* orthorhombic SiSn in Pmma, at 8 GPa: r2SCAN V/N 24 A^3/atom
* LaScF6 in Fm-3m: SevenNet-l3i5 (machine-learned potential) V/N 21 A^3/atom
* chalcopyrite CuGaTe2, +1% uniaxial strain parallel to [100]: r2SCAN V/N 27 A^3/atom
* D019 Ni3Sn, -0.8% (10-10) biaxial strain: PBEsol V/N 12 A^3/atom [lab value: unstrained Ni3Sn (P63/mmc): volume 12.89 Å³/atom (diffraction)]
* trigonal PNO in P32: PBEsol V/N 11 A^3/atom
* Fe5Ni in P4/mmm: PET-OMat-S (machine-learned potential) (remark: not the ground state) V/N 12 A^3/atom
* monoclinic ZrTiTe4 in P2/m: HSE06+D3(BJ) V/N 26 A^3/atom
* monoclinic Be2Sn2P3As in C2, +2.4% (001) biaxial strain: PBEsol V/N 21 A^3/atom
* ZnBiS2Cl in C2/m: WC V/N 21 A^3/atom
* 1T-VS2 in P-3m1, +2.4% uniaxial strain parallel to [11-20]: HSE06+D3(BJ) V/N 17 A^3/atom
* Nb2Ga5Pd in C222: PBEsol V/N 15 A^3/atom
* LuPtP in Amm2: PBEsol V/N 18 A^3/atom
* orthorhombic NbCrCo in Imma, at 12 GPa: PET-OMat-S (machine-learned potential) V/N 13 A^3/atom
* trigonal CsGaAsH in P3m1: r2SCAN+D4 V/N 24 A^3/atom
* trigonal Hf2NbC3 in P-3m1: PET-OMat-S (machine-learned potential) V/N 12 A^3/atom
* tetragonal CaZnCuGe2 in I-4m2: LDA V/N 17 A^3/atom
* Hf2SiGeO8 in I-4m2: r2SCAN V/N 11 A^3/atom
* monoclinic MgHf2In in C2/m: PET-OMAD-S (machine-learned potential) V/N 21 A^3/atom
* rhombohedral PbZn3STe3 in R3m: optB88-vdW V/N 30 A^3/atom
* triclinic BeInAlTeSe3 in P1, at 3 GPa: r2SCAN V/N 24 A^3/atom
* cubic ZrPd2In in Fm-3m: HSE06 V/N 18 A^3/atom
* monoclinic MgAg2Al2 in C2/m, +1.2% (001) biaxial strain: r2SCAN+SOC V/N 18 A^3/atom
* Ge2SSeTe2 in P3m1: BEEF-vdW V/N 27 A^3/atom
* tetragonal PtAuAg2 in P4mm: PBEsol V/N 16 A^3/atom
* orthorhombic ZrTi3N2 in Imma: PBEsol V/N 13 A^3/atom
* orthorhombic GaAl3N4 in Amm2, +1% uniaxial strain parallel to [100]: r2SCAN V/N 11 A^3/atom
* monoclinic YSeO3F in P21/m, +0.75% uniaxial strain parallel to [100]: PET-MAD-S 1.6 (machine-learned potential) V/N 17 A^3/atom
* trigonal Hg2Zn4SeTe5 in P3m1: PET-OMAD-S (machine-learned potential) V/N 29 A^3/atom
* Be3Cd2Zn2S7 in R3m: PET-OMAD-S (machine-learned potential) V/N 18 A^3/atom
* trigonal Ti5NbAl2C4 in P3m1: HSE06 V/N 13 A^3/atom
* 3R-InSe, -1.5% uniaxial strain parallel to [1-100]: PBEsol+D3 V/N 28 A^3/atom
* rhombohedral Mg2Pb3S3Se2 in R-3m, +2% (10-10) biaxial strain: HISS V/N 24 A^3/atom